Q: What does MACE-MPA-0 (machine-learned potential) give for Ba2LaAg5O6 [C2/m]?
A: The E_f is -1.44 eV atom⁻¹.

Task: estimate the SevenNet-l3i5 (machine-learned potential) result for L21 YbAu2In.
Answer: E_f -0.70 eV atom⁻¹

Q: What does DFT (PBEsol) give for hexagonal NiCu [P63/mmc]?
A: The E_f is 0.02 eV atom⁻¹.

Q: What does DFT (PBEsol) give for LiGaS2 [R3m]?
A: The E_f is -0.92 eV atom⁻¹.

Task: estimate the DFT (LDA) result for hexagonal TaHfC2 [P-6m2] (remark: doubtful: it includes the strain energy of another functional's geometry).
Answer: E_f -0.57 eV atom⁻¹

Q: What does PBE+rVV10L give for rhombohedral Ru4Ge3Si [R3] (remark: doubtful: it includes the strain energy of another functional's geometry)?
A: The E_f is -0.36 eV atom⁻¹.

Q: What does PBE+D3(BJ) give for monoclinic Cd3Zn3S5Se [Cm] (remark: doubtful: it includes the strain energy of another functional's geometry)?
A: The E_f is -0.73 eV atom⁻¹.

Task: estimate the PET-OMat-S (machine-learned potential) result for trigonal V2Sn2S7Se [P3m1] (remark: doubtful: it includes the strain energy of another functional's geometry).
Answer: E_f -0.50 eV atom⁻¹

Task: estimate the DFT (PBEsol) result for rhombohedral HfTiO4 (hafnium titanate) [R-3m].
Answer: E_f -3.16 eV atom⁻¹
As measured, HfTiO4 (orthorhombic alpha-PbO2 type, disordered, Pbcn) has a formation enthalpy of -2034 kJ/mol, or -3.513 eV/atom (powder, 298 K, oxide-melt solution calorimetry with tabulated oxide enthalpies).

Q: What does MS2 give for trigonal HfTiNbN3 [P-3m1] (P-3m1 order with 0% unlike pairs) (remark: doubtful: it includes the strain energy of another functional's geometry)?
A: The E_f is -1.58 eV atom⁻¹.

Q: What does DFT (PBE) give for Zr2PbSiO8 [I-4m2] (remark: doubtful: it includes the strain energy of another functional's geometry)?
A: The E_f is -2.45 eV atom⁻¹.

Q: What does r²SCAN+rVV10 give for monoclinic W2Mo2S3Te5 [Pm] (remark: doubtful: it includes the strain energy of another functional's geometry)?
A: The E_f is -0.44 eV atom⁻¹.

Q: What does PET-OMat-S (machine-learned potential) give for PtSi2C2Sn [P3m1] (remark: doubtful: it includes the strain energy of another functional's geometry)?
A: The E_f is -0.05 eV atom⁻¹.

Q: What does TPSS give for rhombohedral InSbTe3 [R3m] (remark: doubtful: it includes the strain energy of another functional's geometry)?
A: The E_f is -0.18 eV atom⁻¹.

Q: What does DFT (PBE) give for tetragonal Sr2HfSnO6 [P4/mmm] (remark: doubtful: it includes the strain energy of another functional's geometry)?
A: The E_f is -2.77 eV atom⁻¹.

Q: What does DFT (LDA) give for cubic Fe3NiP [Pm-3m] (remark: doubtful)?
A: The E_f is 0.55 eV atom⁻¹.

Q: What does DFT (PBE) give for CoRh [P3m1]?
A: The E_f is 0.08 eV atom⁻¹.

Task: estimate the DFT (PBEsol) result for Ga2B3N4P [Imm2].
Answer: E_f -0.52 eV atom⁻¹

Task: estimate the DFT (PBE) result for monoclinic NiAuIn2 [P2/m] (remark: doubtful: it includes the strain energy of another functional's geometry).
Answer: E_f -0.15 eV atom⁻¹

Task: estimate the PET-OMat-S (machine-learned potential) result for tetragonal RbAgCuBr4 [I-4m2].
Answer: E_f -0.78 eV atom⁻¹

Task: estimate the PBE+D3(BJ) result for W2Se3Te [Pmm2].
Answer: E_f -0.42 eV atom⁻¹

Q: What does DFT (PBE) give for trigonal MgZn2S3 [P3m1]?
A: The E_f is -1.01 eV atom⁻¹.

Q: What does DFT (LDA) give for monoclinic Li2PdO2 [C2/c] (remark: doubtful: it includes the strain energy of another functional's geometry)?
A: The E_f is -1.38 eV atom⁻¹.

Task: estimate the DFT (r2SCAN) result for Ca3SiS [P3m1].
Answer: E_f -0.95 eV atom⁻¹

Q: What does DFT (PBEsol) give for hexagonal MoTaN2 [P63/mmc]?
A: The E_f is -0.85 eV atom⁻¹.

Q: What does DFT (PBE) give for RuMoSi4 [Cmme]?
A: The E_f is -0.39 eV atom⁻¹.

Task: estimate the PBE+D3(BJ) result for rhombohedral AgGaSeTe [R3m].
Answer: E_f 0.00 eV atom⁻¹

Q: What does PBE+U give for triclinic Cs3MnF6 [P-1]?
A: The E_f is -2.97 eV atom⁻¹.

Q: What does MACE-MPA-0 (machine-learned potential) give for tetragonal RhAuBi4 [I422]?
A: The E_f is -0.03 eV atom⁻¹.

Task: estimate the AM05 result for orthorhombic YAlO3 (yttrium orthoaluminate) [Pnma] (remark: doubtful: it includes the strain energy of another functional's geometry).
Answer: E_f -3.37 eV atom⁻¹
When it is measured, the formation enthalpy is -1813.4 kJ/mol (perovskite, 298 K).

Task: estimate the DFT (PBEsol) result for an ultrathin sheet of Hg2Ga2SSe3.
Answer: E_f -0.15 eV atom⁻¹

Q: What does PBE+D3(BJ) give for hexagonal NbMoN2Br2 [P-6m2]?
A: The E_f is -0.06 eV atom⁻¹.